Simulation summary

We ran r²SCAN on zinc silicon nitride (space group No. 156) (at 9 GPa) and found that its mean atomic volume is 10 Å³/atom.

We ran SevenNet-0 (machine-learned potential) on stannite-type CuMn2InSe4 and found that its mean atomic volume is 26 Å³/atom.

We ran LDA on K2NaRhF6 (space group No. 225) and found that its mean atomic volume is 14 Å³/atom. As measured, it has a volume of 14.62 Å³/atom (diffraction).

We ran PET-OMat-S (machine-learned potential) on SrAg2PbCl6 (space group No. 148) and found that its mean atomic volume is 30 Å³/atom.

We ran HSE06 on HgGa4P4Se (space group No. 160) (+0.75% biaxial strain in the (0001) plane) and found that its mean atomic volume is 22 Å³/atom.

When ZnCd2Te3 (space group Cmc21) is calculated with PBEsol, the mean atomic volume is 32 Å³/atom.

When Cs2Rb2OI2 (space group No. 139) is calculated with r²SCAN, the mean atomic volume is 44 Å³/atom.

When W4Se5STe2 (space group No. 1) is calculated with rVV10 (remark: doubtful: it relaxed to a cell whose proportions differ from the given one's by over 8%), the mean atomic volume is 22 Å³/atom.

When YPd (space group No. 63) is calculated with r2SCAN+rVV10, the mean atomic volume is 22 Å³/atom.

We ran PET-MAD-S 1.6 (machine-learned potential) on rock-salt indium mononitride and found that its mean atomic volume is 13 Å³/atom. When InN (P63mc) is measured, the volume is 15.39 Å³/atom (diffraction).

We ran r²SCAN on CaCo2SiGe (space group No. 107) and found that its mean atomic volume is 15 Å³/atom.

When InGaAsP (space group No. 115) is calculated with PET-OMat-S (machine-learned potential), the mean atomic volume is 25 Å³/atom.